{"compound": "RhPtSr2N2", "space_group": "#47", "method": "r2SCAN meta-GGA", "volume [Å³ per atom]": 18.6}
{"compound": "Rb3Fr2F6", "space_group": "#12", "method": "r2SCAN meta-GGA", "volume [Å³ per atom]": 27.1}
{"compound": "Y3Rh4P4", "space_group": "Immm", "method": "r2SCAN meta-GGA", "volume [Å³ per atom]": 16.4}
{"compound": "La4Ba2As3O2", "space_group": "#139", "method": "r2SCAN+rVV10", "volume [Å³ per atom]": 27.2}
{"compound": "Ga3Ir4MgLa2", "space_group": "#115", "method": "r2SCAN meta-GGA", "volume [Å³ per atom]": 19.2}
{"compound": "Y3Na4SbTe8", "space_group": "#166", "method": "r2SCAN+rVV10", "volume [Å³ per atom]": 31.2}
{"compound": "RhMg4", "space_group": "#87", "method": "r2SCAN meta-GGA", "volume [Å³ per atom]": 18.9}
{"compound": "Sr2NiAuP2", "space_group": "P-6m2", "method": "r2SCAN meta-GGA", "volume [Å³ per atom]": 21.6}
{"compound": "Co6ScP4", "space_group": "#187", "method": "r2SCAN meta-GGA", "volume [Å³ per atom]": 11.3}
{"compound": "YAuSi", "space_group": "Pmmm", "method": "r2SCAN meta-GGA", "volume [Å³ per atom]": 20.6, "observed": "YAuSi (P63mc): volume = 20.03 Å³/atom (diffraction)"}
{"compound": "C8H22I4N2Pb", "space_group": "#14", "method": "r2SCAN+rVV10", "volume [Å³ per atom]": 13.0}
{"compound": "Sc4PdAg2Al", "space_group": "R-3m", "method": "r2SCAN meta-GGA", "volume [Å³ per atom]": 19.3}
{"compound": "CuBaSi2O6", "space_group": "#142", "method": "r2SCAN+U", "volume [Å³ per atom]": 14.0, "observed": "volume = 13.86 Å³/atom (diffraction)"}
{"compound": "Ho2Ti2O5S2", "space_group": "I4/mmm", "method": "r2SCAN meta-GGA", "volume [Å³ per atom]": 14.7}
{"compound": "Rh6Nb2B", "space_group": "#225", "method": "r2SCAN meta-GGA", "volume [Å³ per atom]": 13.8}
{"compound": "Nb3Cs2F9", "space_group": "#12", "method": "r2SCAN meta-GGA", "volume [Å³ per atom]": 19.7}
{"compound": "CaC", "space_group": "#12", "method": "r2SCAN+rVV10", "volume [Å³ per atom]": 22.2}
{"compound": "NpUO4", "space_group": "#166", "method": "r2SCAN+U", "volume [Å³ per atom]": 13.5}
{"compound": "Zn2AgCu2", "space_group": "#12", "method": "r2SCAN meta-GGA", "volume [Å³ per atom]": 13.5}
{"compound": "AgRh3La6", "space_group": "#11", "method": "r2SCAN meta-GGA", "volume [Å³ per atom]": 30.0}
{"compound": "SnRh4Sc5", "space_group": "#123", "method": "r2SCAN meta-GGA", "volume [Å³ per atom]": 17.9}
{"compound": "half-Heusler ZnNiSb", "method": "r2SCAN meta-GGA", "volume [Å³ per atom]": 17.0}
{"compound": "BaScO2F", "space_group": "P4/mmm", "method": "r2SCAN meta-GGA", "volume [Å³ per atom]": 14.4}
{"compound": "Al3MnHf2", "space_group": "#194", "method": "r2SCAN meta-GGA", "volume [Å³ per atom]": 16.9}
{"compound": "CaMg3Ga", "space_group": "P21/m", "method": "r2SCAN meta-GGA", "volume [Å³ per atom]": 24.7}
{"compound": "ZnAuHf2", "space_group": "#123", "method": "r2SCAN meta-GGA", "volume [Å³ per atom]": 18.6}
{"compound": "Cu2YCsSb2", "space_group": "#164", "method": "r2SCAN+rVV10", "volume [Å³ per atom]": 27.4}
{"compound": "CrCuO4", "space_group": "#15", "method": "r2SCAN meta-GGA", "volume [Å³ per atom]": 14.5}
{"compound": "Sc4ZnC2Bi", "space_group": "#187", "method": "r2SCAN meta-GGA", "volume [Å³ per atom]": 17.9}
{"compound": "Zn9CuNi2", "space_group": "#2", "method": "r2SCAN meta-GGA", "volume [Å³ per atom]": 12.9}
{"compound": "Sc4PI5", "space_group": "#12", "method": "r2SCAN+rVV10", "volume [Å³ per atom]": 28.6}
{"compound": "Zn2Rh3Ru", "space_group": "#123", "method": "r2SCAN meta-GGA", "volume [Å³ per atom]": 13.4}